Q: What does r2SCAN meta-GGA give for tetragonal Be2Mo2Ta (P4/mbm, tetragonal)?
A: The volume is 12.9 Å3/atom.

Task: estimate the r2SCAN meta-GGA result for monoclinic Ti15Hf8AuO48 (Cm, monoclinic) (remark: the magnetic order is undecided).
Answer: largest atomic magnetic moment 0.32 Bohr magnetons, saturation magnetization 0.01 T and E(lowest non-FM order) − E(FM) 0.0 meV per magnetic atom

Experiment gives AlTa (phase not stated) a band gap of 0 eV (metallic, no gap).
Q: What does r2SCAN meta-GGA give for orthorhombic AlTa (Cmmm, orthorhombic)?
A: The calculated bandgap energy is 0.00 eV.

Q: What does r2SCAN meta-GGA give for a (10-10)-oriented trigonal Ni3CrSb4 surface (P-3m1, trigonal)?
A: The surface energy per unit area is 0.87 J m-2.

Q: What does r2SCAN meta-GGA give for C15 Co2Zr?
A: The energy cost of the most favourable interchange of two atoms of different species is 1.51 eV.

Task: estimate the r2SCAN meta-GGA result for sulfur in an interstitial position (S_i) in monoclinic Hf8C2O (C2/m, monoclinic).
Answer: binding energy of a single interstitial S atom 2.17 eV, ΔV_rel(S_i) 11.9 Å3 and change in the cell's net magnetic moment due to a single sulfur interstitial 0.00 Bohr magnetons

Q: What does HSE06 hybrid DFT give for tetragonal InCu2BSe4 (I-4, tetragonal)?
A: The calculated bandgap energy is 1.75 eV.

Q: What does r2SCAN meta-GGA give for Ti2W2C3 (C2/m)?
A: The bulk modulus is 262 GPa.

Task: estimate the r2SCAN meta-GGA result for CaTi2SnO6 (Amm2).
Answer: elastic shear modulus 53 GPa and Young modulus 134 GPa

Q: What does r2SCAN+D4 give for orthorhombic Ho2Te5 (Cmcm, orthorhombic)?
A: The ΔHf is -1.18 eV/atom.

Q: What does r2SCAN meta-GGA give for triclinic Ru15ZnY16O48 (P-1, triclinic)?
A: The ΔHf is -2.46 eV/atom.

Task: estimate the r2SCAN+rVV10 result for a (1 0 2)-oriented tetragonal ordered Mg0.5Cd0.25Zn0.25Se surface (I-42m, tetragonal).
Answer: surface energy per unit area 0.57 J m-2

Task: estimate the the study of a defect (r2SCAN, against HSE06's band edges, with one trapped carrier's self-interaction removed) result for interstitial Ca in Ca2Ge7O16 (P-4b2).
Answer: ΔEf of the defect at midgap under optimal growth conditions for its formation -0.96 eV and ΔEf of the interstitial (EF at mid-gap, μ of the pure element) -5.60 eV

Task: estimate the r2SCAN meta-GGA result for monoclinic MgNa2SiO4 (Pc, monoclinic).
Answer: crystal density 2.69 g/cm3, energy above the lowest-energy combination of other phases -8 meV atom⁻¹ and crystal binding energy relative to isolated atoms 5.15 eV/atom

Task: estimate the HSE06 hybrid DFT result for CuGa15Bi8P8 (C2).
Answer: calculated bandgap energy 0.00 eV

Task: estimate the r2SCAN meta-GGA result for Zr2Ni3Al5 (R3m).
Answer: ΔHf -0.64 eV/atom

Task: estimate the r2SCAN meta-GGA result for a (1 0 0)-oriented orthorhombic copper barium tin selenide surface (Ama2, orthorhombic).
Answer: E_vac − E_VBM 3.76 eV

Q: What does r2SCAN meta-GGA give for a (0 1 0)-oriented orthorhombic Cu2GeSe2S surface (Imm2, orthorhombic)?
A: The work function is 4.95 eV.

Q: What does r2SCAN+rVV10 give for monoclinic Ga16Ge32Sb16Cl (P2, monoclinic) (no spin)?
A: The volume is 25.7 Å3/atom.

Q: What does r2SCAN meta-GGA give for a neutral O vacancy in LiNb5O8 (P21/c) (O-rich)?
A: The defect formation enthalpy ΔHf is 5.24 eV.

Q: What does r2SCAN meta-GGA give for a (1 1 2)-oriented tetragonal Zn2Pd2Sr surface (I4/mmm, tetragonal)?
A: The surface energy per unit area is 0.97 J m-2.

Experiment gives TaAl3 (I4/mmm) a volume of 15.75 Å³/atom (293 K, diffraction).
Task: estimate the r2SCAN meta-GGA result for rhombohedral tantalum trialuminide (R-3m, rhombohedral).
Answer: volume 16.7 Å3/atom

Task: estimate the r2SCAN+rVV10 result for Ag2ZnGeTeS3 (P1).
Answer: crystal density 5.23 g/cm3, energy above the lowest-energy combination of other phases 44 meV atom⁻¹ and crystal binding energy relative to isolated atoms 3.36 eV/atom

Task: estimate the r2SCAN meta-GGA result for a (1 0 0)-oriented cubic HgCu4Gd surface (F-43m, cubic).
Answer: surface energy per unit area 1.50 J m-2

Q: What does HSE06+D3 give for tetragonal AlHg2CuSe4 (I-4, tetragonal)?
A: The magnetization M is 0.00 Bohr magnetons per atom.

Q: What does r2SCAN meta-GGA give for Ba7SnTa32O88 (P312)?
A: The volume is 13.4 Å3/atom.

Q: What does r2SCAN meta-GGA give for a (1 2 1)-oriented perovskite lanthanum indate surface (remark: on (121), next to La and O)?
A: The dissociation barrier of adsorbed H2 (r2SCAN) is 0.35 eV and the r²SCAN transition state energy for dissociative chemisorption of H2 is 0.22 eV.

Task: estimate the r2SCAN meta-GGA result for a (1 2 0)-oriented orthorhombic PdNiSi2 surface (Pmc2_1, orthorhombic).
Answer: molecular H2S adsorption energy (DFT, r2SCAN) -0.51 eV

Task: estimate the r2SCAN meta-GGA result for a (1 0 0)-oriented cubic YRbCs2Cl6 surface (Fm-3m, cubic) (remark: perhaps lowered by a distortion).
Answer: surface energy per unit area 0.17 J m-2

Task: estimate the r2SCAN meta-GGA result for tetragonal AuCu15P16N32 (I-4, tetragonal).
Answer: ΔHf -0.23 eV/atom

Q: What does r2SCAN meta-GGA give for tetragonal Au2Cu3 (P4/m, tetragonal)?
A: The bulk modulus is 158 GPa.

Q: What does r2SCAN meta-GGA give for the (10-10) surface of Lu8Y7BiO24 (P-3m1)?
A: The surface energy per unit area is 1.19 J m-2.